ordered Cs2Mg1.5Cd1.5Te4 (I222, no. 23)
functional: r²SCAN+rVV10
rigidity modulus: 11 GPa
elastic modulus: 28 GPa

L12 Pd3V
functional: r²SCAN
rigidity modulus: 87 GPa
elastic modulus: 227 GPa
observed: Pd3V (I4/mmm): shear modulus = 75.5 GPa (ultrasonic sound velocities at 10 MHz)

SrLaAlTiO6 (P4mm), (110) surface
functional: r²SCAN
ionisation energy: 6.4 eV

W3KTe3(10-11) (R-3, no. 148)
functional: r²SCAN
r2SCAN-calculated energy of nondissociative adsorption of H2: -0.39 eV

I-WCu2S4 (I-42m, no. 121)
functional: HSE
calculated direct band gap: 2.80 eV
calculated E_g^SOC: 2.45 eV
observed: band gap = 2.1 eV (powder, diffuse reflectance)

In15EuTe7Se16I (P1, no. 1)
functional: r²SCAN+rVV10
remark: the magnetic order is undecided
magnetic moment per atom: 0.2 μ_B/atom

CaLa4ThO8(NO3)2 (P-1)
functional: r²SCAN
formation enthalpy: -2.7 eV atom⁻¹

InHg2NaS4 (I-42m, no. 121)
functional: r²SCAN+rVV10
calculated band gap: 1.0 eV

CoCa3NaO6 (C2/c, no. 15)
functional: HSE
calculated direct band gap: 1.99 eV

Y13C62 (P-1)
functional: GGA-PBEsol
rigidity modulus: 73 GPa
elastic modulus: 181 GPa

AlAuPd2(2 1 0) (P4/mbm, no. 127)
functional: r²SCAN
surface formation energy: 1.5 J/m²

Lu4Ge3(4 1 1) (I-43d, no. 220)
functional: r²SCAN
surface formation energy: 1.5 J/m²

Bi3SeBr7 (P3m1, no. 156)
functional: r²SCAN
rigidity modulus: 6 GPa
elastic modulus: 14 GPa

HgF2·H2O (P21, no. 4)
functional: an optimally tuned hybrid with spin-orbit coupling
calculated band gap: 5.5 eV

SnMgN2 (P41212, no. 92)
functional: r²SCAN
V/N: 14 Å³/atom

B4AsP3 (P-43m, no. 215)
functional: r²SCAN+rVV10
V/N: 12 Å³/atom